First-principles data

With TASK, we obtain for CsIO3 (cesium iodate) in R3m (at the r2SCAN geometry) a calculated least direct gap of 4.13 eV. When CsIO3 (R3m) is measured, the band gap is 4.2 eV (powder).
With rev-vdW-DF2, we obtain for mcconnellite (cuprous chromite) a bulk modulus of 154 GPa. As measured, CuCrO2 (R-3m) has a bulk modulus of 156.7 GPa (powder, high-pressure X-ray diffraction).
Calculations on Ba2HgS5 in Pnma with r2SCAN0 yield a formation energy of -1.44 eV/atom.
Calculations on monoclinic B2S3 in P21/c with r2SCAN+D3 yield a lattice constant a of 3.977 Å, a lattice constant b of 10.725 Å, a lattice constant c of 18.722 Å and a cell angle β of 97.66 degrees.
Calculations on CeCoIn5 in P4/mmm with DFT-PBE yield an elastic constant C33 of 120 GPa, an elastic constant C44 of 35.9 GPa and an elastic constant C66 of 44.6 GPa.
Calculations on CePt in Cmcm with SCAN yield a spin moment of Ce of 0.66 μB.
With RPBE, we obtain for BaSm2Ti4O12 in Pm a formation energy of -3.02 eV/atom.
Calculations on RbFeMo2O8 in P-3m1 with optB86b-vdW yield a volume of 17.3 Å³/atom.
With r2SCAN+rVV10, we obtain for Fe2Mo3O8 in P63mc a spin moment of Fe of 3.52 μB and a spin moment of Mo of 0.08 μB. Experiment gives it an ordered moment of 4.6 μB (for Fe, 4.2 K, neutron powder diffraction).
Calculations on rock-salt titanium nitride in Fm-3m with PET-MAD, harmonic, on a structure that the potential relaxed and DFT didn't (remark: without LO-TO splitting) yield a highest zone-center phonon of 535 cm-1.
With RPBE, we obtain for K2Mo2O7 in P-1 (remark: it relaxed far from the starting structure) a static dielectric constant of 11.0. Experiment gives it a static permittivity of 7.5 (triclinic, ceramic, microwave frequency, sintered at 460 °C).
With PBE+D3, we obtain for diamond-cubic Ge in Fd-3m a lattice constant a of 5.700 Å. As measured, it has a = 5.658 Å (diamond cubic, high purity).
Calculations on LaNiO2 in P4/mmm with r2SCAN+U, Reuss's bound at 300 K yield a bulk modulus of 144 GPa.
With HISS, we obtain for tetragonal CsAuBr3 perovskite in I4/mmm (after r2SCAN+rVV10 structural relaxation) a calculated band gap of 0.92 eV. When it is measured, the band gap is 1.6 eV (optical measurement).
Calculations on monoclinic KClO3 in P21/m with MS2 yield a calculated band gap of 6.03 eV. Experimentally, KClO3 (P21/m) has a band gap of 8.0 eV (reflection and photoemission yield spectra).
With revPBE+D3, we obtain for orthorhombic perovskite terbium orthoferrite a formation energy of -2.41 eV/atom. In experiments on it, the formation enthalpy is -1372 kJ/mol, or -2.845 eV/atom (298.15 K, solid-state electrochemical cells and DSC).
With PBE0, we obtain for NaH3Se2O6 in P21/c (on the r2SCAN structure) a calculated band gap of 6.57 eV. Measurements on it find an optical gap of 4.9 eV (single crystal, 298 K, approximate value, optical absorption edge).
Calculations on tetragonal strontium molybdate with revPBE yield a highest phonon at Γ with LO-TO splitting of 875 cm⁻¹.
With r2SCAN+rVV10, we obtain for Ba3V2O8 (barium orthovanadate) in R-3m a calculated band gap of 4.20 eV. When Ba3V2O8 (R-3m) is measured, the band gap is 3.8 eV (powder, diffuse reflectance).
With DFT (LDA), we obtain for RuSe2 in Pa-3 a volume of 16.9 Å³/atom. Experiment gives it a volume of 17.42 Å³/atom (diffraction).
With PET-OMATPES (a learned potential that was trained on r2SCAN), at its own relaxed structure and not DFT's, we obtain for fluorite-type SrCl2 in Fm-3m a formation energy of -2.84 eV/atom. In experiments on it, the formation enthalpy is -828.9 kJ/mol, or -2.864 eV/atom (cubic, 298 K).
With HSE06+D3, we obtain for rutile tin dioxide in P42/mnm an isotropic shear modulus of 103 GPa, an isotropic Young's modulus of 267 GPa, an isotropic Poisson's ratio of 0.300, an elastic constant C11 of 270 GPa, an elastic constant C12 of 190 GPa and an elastic constant C13 of 163 GPa. As measured, it has a shear modulus of 98 GPa (polycrystal, 293 K), a Young's modulus of 263 GPa (298 K), a Poisson's ratio of 0.29 (single crystal, Voigt-Reuss-Hill average of ultrasonic elastic constants), a C11 of 261.7 GPa (single crystal), a C12 of 177.2 GPa (single crystal) and a C13 of 155.5 GPa (single crystal).
Calculations on B1 potassium fluoride with PBE0 yield an elastic constant C33 of 65.5 GPa, an elastic constant C44 of 14.0 GPa and an elastic constant C66 of 14.0 GPa. In the lab, KF (Fm-3m) shows a C44 of 12.32 GPa (cubic, single crystal, 295 K).
Calculations on EuF2 (europium(II) fluoride) in Fm-3m with vdW-DF2 yield an elastic constant C33 of 108 GPa, an elastic constant C44 of 26.8 GPa and an elastic constant C66 of 26.8 GPa. In experiments on it, the C44 is 29.9 GPa (fluorite, single crystal, 300 K, ultrasonic).
Calculations on NbSe3 (niobium triselenide) in P21/m with PBE+D3, Reuss's bound, as under hydrostatic pressure yield a bulk modulus of 48 GPa.
With r2SCANh, we obtain for orthorhombic dicalcium germanide a formation energy of -0.73 eV/atom.
Calculations on 1T-chromium ditelluride in P-3m1 with r2SCANh (remark: in its own antiferromagnetic order) yield a magnetic moment of 0.00 μB/atom. In the lab, it shows a saturation moment per atom of 0.7 μB (magnetisation).
With hybrid DFT (HSE06), we obtain for orthorhombic perovskite silver niobate in Pbcm a calculated least direct gap of 3.41 eV. In the lab, it shows a band gap of 2.8 eV (polycrystal, UV-vis absorption).
With DFT-PBE, we obtain for 2H-tin disulfide in P-3m1 a lattice constant c of 6.987 Å. Measurements on it find a = 3.639, c = 5.884 Å (CdI2 type).
With PBE0, we obtain for CaMg2 in P63/mmc a volume of 28.5 Å³/atom. Experimentally, CaMg2 (P63/mmc) has a volume of 28.74 Å³/atom (293 K, diffraction).
Calculations on Laves phase RbBi2 with DFT-PBEsol yield a longitudinal speed of sound of 2.45 km/s, a transverse speed of sound of 1.16 km/s and a Debye temperature of 118 K. Experimentally, it has a Debye temperature of 127 K (single crystal, calorimetric, low-temperature specific heat).
With r2SCAN+rVV10, we obtain for Ca4LaO(BO3)3 (lanthanum calcium oxyborate) in Cm a bulk modulus of 106 GPa.